compound	space group	functional	remark	volume [Å³/atom]	expt.
orthorhombic Tl₂LiAgI₂Cl₂	Pmm2, #25	MACE-MPA-0 (machine-learned potential)	-	33.4	-
monoclinic SrCaSb₂O₂Se₃	Cm, #8	SevenNet-l3i5 (machine-learned potential)	-	24.1	-
orthorhombic NbSnS₃Se	Ima2, #46	PET-OMat-S (machine-learned potential)	-	25.1	-
tetragonal AlSb	P4₂/mnm, #136	MACE-MPA-0 (machine-learned potential)	-	31.6	AlSb (F-43m): volume = 28.86 Å³/atom (diffraction)
AsPSe3	C2/m	PET-OMat-S+D3(BJ) (machine-learned potential)	-	22.3	-
hexagonal Be₃N₂	P6₃/mmc, #194	HSE06	-	6.7	Be3N2 (Ia-3): volume = 6.75 Å³/atom (diffraction)
monoclinic Y₂Cu₂Ga	C2/c, #15	PET-MAD-S 1.6 (machine-learned potential)	-	19.6	-
B1 InSe	-	optB88-vdW	-	25.9	-
SrAu2SnSe4	I222	PET-MAD-S 1.6 (machine-learned potential)	-	27.9	-
monoclinic ordered Sn₀.₅Ge₀.₅Se	P2₁/c, #14	r2SCAN+rVV10	-	25.5	-
Y2OBr2	C2/m	r2SCAN+D3(BJ)	-	25.4	-
rock-salt ZnO	-	vdW-DF-C09	-	9.6	ZnO (P63mc): volume = 11.90 Å³/atom (293 K, diffraction)
Ti4C2SnPb	P2/m	LDA	-	14.7	-
tetragonal Co₄LiZnGe₂	P4/mmm, #123	r2SCAN	-	11.2	-
monoclinic ScSbS₃	P2₁/m, #11	rVV10	-	23.8	-
triclinic Li₂TlMnBr₆	P-1, #2	r2SCAN	-	30.0	-
Cu2Ru3O8	C2/m	MACE-MPA-0 (machine-learned potential)	doubtful: it relaxed to a cell whose proportions differ from the given one's by over 8%	11.3	-
Mg2PdAu8	C2/m	PBEsol	-	16.7	-
cubic CeAgCd₂	Fm-3m, #225	PET-OMat-S (machine-learned potential)	-	23.6	-
orthorhombic SrHN	Cmcm, #63	MACE-MPA-0 (machine-learned potential)	-	15.3	-
Sc3Si5	P-62m	PET-OMAD-S (machine-learned potential)	-	16.4	-
orthorhombic Mg₂RhCoSb₂	Ibam, #72	r2SCAN	-	18.9	-
orthorhombic Fe₂Pd₆Cu	Fmmm, #69	PBEsol	-	13.7	-
Li3Hg2In3Se6S2	P1	r2SCAN	-	26.2	-
triclinic Te₂O₃ClF	P1, #1	r2SCAN+D3(BJ)	-	17.6	-
monoclinic As₂O₃	C2, #5	r2SCAN+D3(BJ)	-	16.7	As2O3 (P21/c): volume = 16.25 Å³/atom (100 K, diffraction)
orthorhombic WSTe	Amm2, #38	rev-vdW-DF2	-	21.4	-
tetragonal ScPtIn₂	I4/mmm, #139	r2SCAN	-	20.4	-
orthorhombic ordered Cd₀.₂₅Hg₀.₇₅S₀.₅Se₀.₅	Amm2, #38	PBEsol	-	27.0	-
La4Al3FeC4N4	I-42m	PBEsol	-	12.9	-
monoclinic MnFeSnF₆	C2, #5	MACE-MPA-0 (machine-learned potential)	-	15.9	-
Sr2ZnSeO6	Fm-3m	HSE06	-	11.6	-